DFT results

wurtzite indium(III) arsenide [P6₃mc], +0.8% uniaxial strain along [0001] / DFT-r2SCAN / mean strain normal to the load axis: -0.167 %
As₂AuTi₆ [P6̄2m] / DFT-PBEsol / compression modulus: 148 GPa
MgCdZn2Se4 [P3m1] / r2SCAN+D3(BJ) / formation enthalpy: -0.94 eV/atom
P [R-3m], at 4 GPa / DD-r2SCANH / calculated direct gap Eg,dir: 2.539 eV; vs expt.: P (black phosphorus (orthorhombic), Cmce) at ambient pressure: band gap = 0.33 eV (4.4 K, scanning tunneling spectroscopy)